Simulation summary

1. Cs₃Sb₂(NO₃)₃F₆ (C2/c, No. 15): r²SCAN mean atomic volume 18.1 Å^3/atom; vs lab value: volume = 18.16 Å³/atom (diffraction)
2. Ba₂Zn₄InGe₃ (P-4m2, No. 115): r²SCAN mean atomic volume 22.4 Å^3/atom
3. K2AuH5 (I4mm): r²SCAN mean atomic volume 17.2 Å^3/atom
4. C9H6Cd2Cl3N7 (P21): r2SCAN+rVV10 mean atomic volume 13.0 Å^3/atom
5. La₂NiAu (Pmn2₁, No. 31): r²SCAN mean atomic volume 25.4 Å^3/atom
6. BaPbMgTe₃ (P2₁/m, No. 11): r2SCAN+rVV10 mean atomic volume 37.3 Å^3/atom
7. Ca₆Ag₂AuN (P2₁/c, No. 14): r²SCAN mean atomic volume 26.7 Å^3/atom
8. CdAl₂GeO₆ (C2/c, No. 15): r²SCAN mean atomic volume 12.0 Å^3/atom
9. CsKGeF6 (P312): r²SCAN mean atomic volume 21.1 Å^3/atom
10. Na₃PaGe₂Te₆ (C2/m, No. 12): r2SCAN+rVV10 mean atomic volume 30.0 Å^3/atom
11. YNbC₂ (Pnma, No. 62): r²SCAN mean atomic volume 14.0 Å^3/atom
12. Mg₃Zn₂In (Cmmm, No. 65): r²SCAN mean atomic volume 19.2 Å^3/atom